Calculated properties

PBE run on MgZnO2 in Pmn21, under +1% of biaxial strain in the (001) plane ({100} on the underlying tetragonal axes) finished: theoretical maximum gap around the Fermi energy = 1.837 eV, theoretical gap between the highest occupied and lowest unoccupied levels = 1.837 eV; vs expt.: Mg0.5Zn0.5O (alloy): band gap 4.5 eV (film)
r2SCANh run on ordered Sc0.25In0.25Al0.5N in No. 82, Y_Sc, 1 in 4 finished: theoretical maximum gap around the Fermi energy = 3.390 eV, theoretical gap between the highest occupied and lowest unoccupied levels = 3.390 eV
PBE run on Li1 Rb1 Se1 in No. 129 finished: theoretical maximum gap around the Fermi energy = 2.390 eV, theoretical gap between the highest occupied and lowest unoccupied levels = 2.390 eV
r2SCAN run on SnSiO4 in C2221, neutral Sn vacancy, 24-atom cell finished: theoretical maximum gap around the Fermi energy = 1.571 eV, theoretical gap between the highest occupied and lowest unoccupied levels = 1.094 eV
PBE+D3(BJ) run on Cl1 Hf1 N1 in No. 59, V_Cl⁰, 24-atom cell finished: theoretical maximum gap around the Fermi energy = 1.522 eV, theoretical gap between the highest occupied and lowest unoccupied levels = 0.251 eV; vs expt.: undoped Cl1 Hf1 N1 (β, R-3m): band gap 3.5 eV (indirect, approximate)
HSEsol run on Cu2 O4 S1 in No. 70, S_Cu⁰, 28-atom cell finished: theoretical maximum gap around the Fermi energy = 1.532 eV, theoretical gap between the highest occupied and lowest unoccupied levels = 1.267 eV, total magnetization of the cell = 1 Bohr magnetons, maximum site-projected spin moment = 0.487 Bohr magnetons
r2SCAN+D4 run on Ag1 In1 S2 in No. 33 finished: theoretical maximum gap around the Fermi energy = 0.981 eV, theoretical gap between the highest occupied and lowest unoccupied levels = 0.981 eV; vs expt.: band gap 1.98 eV (300 K, polarized electroreflectance)
HSE06@PBE run on ordered Ge0.5Sn0.5O2 in No. 65 finished: theoretical maximum gap around the Fermi energy = 2.767 eV, theoretical gap between the highest occupied and lowest unoccupied levels = 2.767 eV
PBEsol run on CdZn3S3Se in Cm finished: theoretical maximum gap around the Fermi energy = 1.371 eV, theoretical gap between the highest occupied and lowest unoccupied levels = 1.371 eV
PBEsol run on Cd5HgS6 in P3m1, neutral Hg-on-Cd antisite (site 4 of 5), 36-atom cell finished: theoretical maximum gap around the Fermi energy = 0.512 eV, theoretical gap between the highest occupied and lowest unoccupied levels = 0.512 eV
rev-vdW-DF2 run on ordered MoS0.5Se0.5Te in No. 156, S_Se⁰, 24-atom cell finished: theoretical maximum gap around the Fermi energy = 0.493 eV, theoretical gap between the highest occupied and lowest unoccupied levels = 0.493 eV
r2SCAN run on Ge1 Si11 in No. 8 finished: theoretical maximum gap around the Fermi energy = 0.598 eV, theoretical gap between the highest occupied and lowest unoccupied levels = 0.598 eV
B3LYP run on Br4 Cs1 K1 Pd1 in No. 47, V_Br⁰, 28-atom cell (remark: doubtful) finished: theoretical maximum gap around the Fermi energy = 1.969 eV
PBEsol run on Ga1 N3 Sc2 in No. 36, Mg_Sc, 1 in 12 finished: theoretical maximum gap around the Fermi energy = 1.217 eV, theoretical gap between the highest occupied and lowest unoccupied levels = 0.000 eV
r2SCAN0 run on B1 P1 S4 in No. 23, V_B⁰, under +2.4% of biaxial strain in the (001) plane, 36-atom cell finished: theoretical maximum gap around the Fermi energy = 1.644 eV, total magnetization of the cell = 2.999 Bohr magnetons, maximum site-projected spin moment = 0.389 Bohr magnetons; vs expt.: undoped B1 P1 S4 (alloy, Ibam): band gap 3.3 eV (UV-vis-NIR spectroscopy)
LDA run on Ga3 N4 Y1 in No. 156 finished: theoretical maximum gap around the Fermi energy = 1.638 eV, theoretical gap between the highest occupied and lowest unoccupied levels = 1.638 eV
LAK run on Al1 Ba1 H1 Si1 in No. 156, under +0.5% of biaxial strain in the (0001) plane (on the ordered crystal's own axes) finished: theoretical maximum gap around the Fermi energy = 1.137 eV, theoretical gap between the highest occupied and lowest unoccupied levels = 1.137 eV
mBJ run on MgCdZn2O4 in Amm2, Fe substituting for Zn, 25% Fe finished: theoretical maximum gap around the Fermi energy = 0.911 eV, theoretical gap between the highest occupied and lowest unoccupied levels = 0.264 eV
HSE06@PBE run on Ag1 Cl5 Na4 in No. 12 finished: theoretical maximum gap around the Fermi energy = 4.288 eV, theoretical gap between the highest occupied and lowest unoccupied levels = 4.288 eV
PBEsol run on Bi1 Sb1 Se2 Te1, I_Te in a sheet, 14.3% I finished: theoretical maximum gap around the Fermi energy = 0.774 eV, theoretical gap between the highest occupied and lowest unoccupied levels = 0.000 eV
B3LYP run on Al1 S2 Tl1 in No. 194, Mn_Al, 1 in 8 (remark: doubtful) finished: theoretical maximum gap around the Fermi energy = 0.733 eV, theoretical gap between the highest occupied and lowest unoccupied levels = 0.733 eV
PBE run on Ge1 S1, freestanding sheet finished: theoretical maximum gap around the Fermi energy = 1.663 eV, theoretical gap between the highest occupied and lowest unoccupied levels = 1.663 eV
vdW-DF-cx run on ordered Al1.5In0.5O3 in No. 146, Al_i⁰, 40-atom cell finished: theoretical maximum gap around the Fermi energy = 2.671 eV, theoretical gap between the highest occupied and lowest unoccupied levels = 0.000 eV
PBEsol run on SiGe in Cm (remark: doubtful: the k-points may have missed a band edge, or a crossing of bands) finished: theoretical maximum gap around the Fermi energy = 0.553 eV, theoretical gap between the highest occupied and lowest unoccupied levels = 0.553 eV; vs expt.: Si0.5Ge0.5 (alloy, amorphous): optical gap 1.43 eV (film, hydrogenated a-Si,Ge:H, about 50 at.% Ge, magnetron sputtered, Tauc plot)